{"compound": "Ag1 Rh5 Sn2", "space_group": "Pbam", "method": "DFT-r2SCAN", "energy of formation [eV/atom]": -0.18}
{"compound": "Zn2P2Se6", "space_group": "R-3", "system": "(10-17) surface", "method": "DFT-r2SCAN", "surface energy [J/m2]": 0.10}
{"compound": "KSr4Ti2Ta6Ru16Sn8", "space_group": "I4/mmm", "method": "r²SCAN+rVV10", "net moment [μB/atom]": 0.00}
{"compound": "Bi1 Br2 Ca1 F1 O1", "space_group": "P4/nmm", "method": "DFT-r2SCAN", "net moment [μB/atom]": 0.00}
{"compound": "Mn2 Pd5 Sn1", "space_group": "Pbam", "method": "DFT-r2SCAN", "shear modulus [GPa]": 57, "Young's modulus [GPa]": 152}
{"compound": "Mo3 N6 Ta1", "space_group": "P63/mcm", "system": "(10-13) surface plane", "method": "DFT-r2SCAN", "surface energy [J/m2]": 2.01}
{"compound": "orthorhombic SrPbO3", "space_group": "Pnma", "measured": "formation enthalpy -949.4 kJ/mol (powder, 298.15 K, isoperibol solution calorimetry in 6M HCl)", "method": "DFT-r2SCAN", "energy of formation [eV/atom]": -1.93}
{"compound": "Bi2 Cl1 Na1 O1 S2", "space_group": "P4/nmm", "method": "r²SCAN+rVV10", "density [g/cm³]": 6.07, "energy above competing phases [meV/atom]": 7, "cohesive energy [eV/atom]": 3.53}
{"compound": "B3 Li1 Na1 Si1", "space_group": "P63mc", "method": "DFT-r2SCAN", "energy of formation [eV/atom]": -0.16}
{"compound": "Pt", "space_group": "Fm-3m", "measured": "bulk modulus 280 GPa (isothermal)", "method": "DFT (LDA)", "bulk modulus [GPa]": 308}
{"compound": "lithium calcium orthophosphate (LiCaPO4)", "space_group": "I-4", "method": "DFT-r2SCAN", "energy of formation [eV/atom]": -2.89}
{"compound": "Be3 Se4 Zn1", "space_group": "I-42m", "method": "G0W0 with spin-orbit coupling", "calculated band gap [eV]": 4.03}
{"compound": "half-Heusler NbCoSb", "method": "DFT-r2SCAN", "shear modulus [GPa]": 58, "Young's modulus [GPa]": 156}
{"compound": "In2 Ir1 O6", "space_group": "P42/mnm", "method": "DFT-r2SCAN", "density [g/cm³]": 7.79, "energy above competing phases [meV/atom]": 62, "cohesive energy [eV/atom]": 4.50}
{"compound": "Al2 As1 In1 P2", "space_group": "Cmc21", "method": "r²SCAN+rVV10", "bulk modulus [GPa]": 80}
{"compound": "LaTa3O9", "space_group": "Pnma", "method": "DFT-HSE06", "calculated least direct gap [eV]": 4.34}